[r2SCAN+D3(BJ)] Nb2BiTaLi4O12 [R3, no. 146], -1.5% uniaxial strain parallel to [0001]: strain-induced change in total energy = 1.608 meV atom⁻¹, tension-positive uniaxial stress = -3.215 GPa
[DFT (PBE)] cubic perovskite ZrSrO3: incompressibility = 153 GPa [lab value: ZrSrO3 (Pnma): bulk modulus 157 GPa (powder, quoted from McKnight et al. and Knight and Bull)]
[DFT (PBEsol)] Ni8CoFe3 [Pmmm, no. 47]: enthalpy of formation = -0.07 eV per atom
[DFT (PBE)] rutile MgF2 [P42/mnm]: ε(0) = 5.5 [lab value: static permittivity 5.5]
[SCAN] HfMoN2 [P-3m1], P-3m1 order with 25% unlike pairs: average DOS within approximately ±0.4 eV of the Fermi level = 0.382 states/eV per atom
[rigid-ion Morse (force field)] Sn2CaBaO6 [P4/mmm, no. 123]: Voigt–Reuss–Hill shear modulus = 89.58 GPa, modulus of elasticity (Hill average) = 225.5 GPa, elastic tensor component C11 = 283.0 GPa, elastic tensor component C12 = 96.55 GPa, elastic tensor component C13 = 89.29 GPa, elastic tensor component C33 = 286.4 GPa
[rev-vdW-DF2] WNbP2Br2 [P-6m2], +1.6% biaxial strain in the (0001) plane: average DOS within approximately ±0.2 eV of the Fermi level = 0.731 states/eV per atom, strain-induced change in total energy = 3.827 meV atom⁻¹, average of the two in-plane principal stresses (tension taken as positive) = 1.969 GPa
[DFT (PBEsol)] AlGaN2 [P3m1, no. 156], (0001) biaxial strain, ε∥ = +1.6%, ε⊥ = 0: directionally averaged hole effective mass (harmonic mean) = 0.681 m₀, strain-induced change in total energy = 8.124 meV atom⁻¹, average of the two in-plane principal stresses (tension taken as positive) = 7.382 GPa
[rigid-ion Morse (force field)] Ca2SnZrO6 [Fm-3m], at 20 GPa: volume = 12.3 Å³ per atom
[DFT (r2SCAN)] Cu3Pt2 [I4/mmm, no. 139] (remark: doubtful: it includes the strain energy of another functional's geometry): enthalpy of formation = -0.08 eV per atom
[DFT (PBE)] Cd3HgZn2Te6 [P3m1], at 1.5 GPa: volume = 32.6 Å³ per atom
[DFT (PBEsol)] LN-type SnZnO3: ΔE (vs. R32 phase) = -23.26 meV atom⁻¹